{"formula": "monoclinic InGa3Al4N8", "sg": "Cm, monoclinic", "case": "+1.5% uniaxial strain along [001]", "xc": "PET-OMAD-S (machine-learned potential)", "volume per atom [Å3/atom]": 11.5}
{"formula": "orthorhombic La3Si2N3O4", "sg": "Immm, orthorhombic", "xc": "MACE-MPA-0 (machine-learned potential)", "volume per atom [Å3/atom]": 12.1}
{"formula": "rhombohedral Al8AsP3Sb4", "sg": "R3m, rhombohedral", "case": "at 4.5 GPa", "xc": "CHGNet 0.3.0 (machine-learned potential)", "volume per atom [Å3/atom]": 23.2}
{"formula": "trigonal ScInGa2O6", "sg": "P3m1, trigonal", "case": "+0.5% biaxial strain in the (0001) plane", "xc": "GGA-PBEsol", "volume per atom [Å3/atom]": 11.6}
{"formula": "cubic MnFeTi4O8", "sg": "F-43m, cubic", "case": "-1% biaxial strain in the (001) plane", "xc": "GGA-PBEsol", "volume per atom [Å3/atom]": 10.6}
{"formula": "B11 TiCu", "observed": "volume = 14.22 Å³/atom (diffraction)", "xc": "PET-MAD-S 1.6 (machine-learned potential)", "volume per atom [Å3/atom]": 14.1}
{"formula": "tetragonal LaPd2Ge2", "sg": "I4/mmm, tetragonal", "case": "at 8 GPa", "xc": "LDA", "volume per atom [Å3/atom]": 17.5}
{"formula": "rhombohedral PtPbSTe", "sg": "R3m, rhombohedral", "xc": "GGA-PBE", "volume per atom [Å3/atom]": 25.3}
{"formula": "monoclinic GeSiN2O", "sg": "Cc, monoclinic", "case": "-3% biaxial strain in the (010) plane", "xc": "PET-OMAD-S (machine-learned potential)", "volume per atom [Å3/atom]": 12.3}
{"formula": "orthorhombic Ga3AlP2As2", "sg": "Pmm2, orthorhombic", "xc": "GGA-PBE", "volume per atom [Å3/atom]": 22.2}
{"formula": "orthorhombic HfO2", "sg": "Pbcn, orthorhombic", "observed": "HfO2 (P21/c): volume = 11.53 Å³/atom (diffraction)", "xc": "r2SCAN+rVV10", "volume per atom [Å3/atom]": 12.0}
{"formula": "tetragonal Li2TaAsO6", "sg": "P4/m, tetragonal", "xc": "GGA-PBE", "volume per atom [Å3/atom]": 10.5}
{"formula": "orthorhombic WMoO5", "sg": "Amm2, orthorhombic", "case": "-1% biaxial strain in the (100) plane", "xc": "MACE-MPA-0 (machine-learned potential)", "volume per atom [Å3/atom]": 14.1}
{"formula": "trigonal Cd3SnS2Se2", "sg": "P3m1, trigonal", "xc": "MACE-MPA-0 (machine-learned potential)", "volume per atom [Å3/atom]": 29.8}
{"formula": "monoclinic AuSbS2", "sg": "C2/c, monoclinic", "xc": "GGA-PBE", "volume per atom [Å3/atom]": 30.2}
{"formula": "trigonal HfCrN2", "sg": "P-3m1, trigonal", "xc": "r²SCAN", "volume per atom [Å3/atom]": 10.6}
{"formula": "orthorhombic GeSe", "sg": "Cmcm, orthorhombic", "observed": "GeSe (Pnma): volume = 22.57 Å³/atom (diffraction)", "xc": "LDA", "volume per atom [Å3/atom]": 21.0}
{"formula": "wurtzite CdS", "observed": "volume = 25.12 Å³/atom (diffraction)", "xc": "CHGNet 0.3.0 (machine-learned potential)", "volume per atom [Å3/atom]": 26.2}
{"formula": "tetragonal HfSnO4", "sg": "I4_1/a, tetragonal", "case": "at 12 GPa", "xc": "r²SCAN", "volume per atom [Å3/atom]": 10.7}
{"formula": "monoclinic ErNbMo2", "sg": "P2/m, monoclinic", "xc": "GGA-PBEsol", "volume per atom [Å3/atom]": 17.6}
{"formula": "orthorhombic W2ReO9", "sg": "Cmmm, orthorhombic", "case": "+1.5% uniaxial strain along [100]", "xc": "PET-OMAD-S (machine-learned potential)", "volume per atom [Å3/atom]": 13.7}
{"formula": "ferroelectric CsH2PO4", "observed": "volume = 14.64 Å³/atom (diffraction)", "xc": "GGA-PBE", "volume per atom [Å3/atom]": 15.5}
{"formula": "tetragonal LiLaSn2O6", "sg": "I-42m, tetragonal", "xc": "SevenNet-l3i5 (machine-learned potential)", "volume per atom [Å3/atom]": 13.1}
{"formula": "B2NP", "sg": "P-6m2", "xc": "GFN1-xTB (tight binding)", "remark": "doubtful: it relaxed to a cell whose proportions differ from the given one's by over 8%", "volume per atom [Å3/atom]": 13.0}
{"formula": "tetragonal Ca2YCP", "sg": "P4/mmm, tetragonal", "xc": "GGA-PBEsol", "volume per atom [Å3/atom]": 21.6}
{"formula": "Sc3AlN4", "sg": "Pm", "xc": "r²SCAN", "volume per atom [Å3/atom]": 12.6}
{"formula": "diamond (C)", "observed": "volume = 5.67 Å³/atom (293 K, diffraction)", "xc": "GGA-PBE", "volume per atom [Å3/atom]": 5.7}
{"formula": "cubic SrCaNbZrO6", "sg": "F-43m, cubic", "xc": "PET-MAD-S 1.6 (machine-learned potential)", "volume per atom [Å3/atom]": 13.5}
{"formula": "orthorhombic MgZn2O3", "sg": "Imm2, orthorhombic", "xc": "GGA-PBE", "volume per atom [Å3/atom]": 12.3}
{"formula": "Hf3TiNb2N6", "sg": "P-3m1", "case": "+0.75% biaxial strain in the (0001) plane", "xc": "r²SCAN", "volume per atom [Å3/atom]": 11.1}
{"formula": "rhombohedral YSc2GaN4", "sg": "R-3m, rhombohedral", "xc": "MACE-MPA-0 (machine-learned potential)", "volume per atom [Å3/atom]": 11.8}
{"formula": "rhombohedral NaLiTa2O6", "sg": "R3, rhombohedral", "xc": "LDA", "volume per atom [Å3/atom]": 10.9}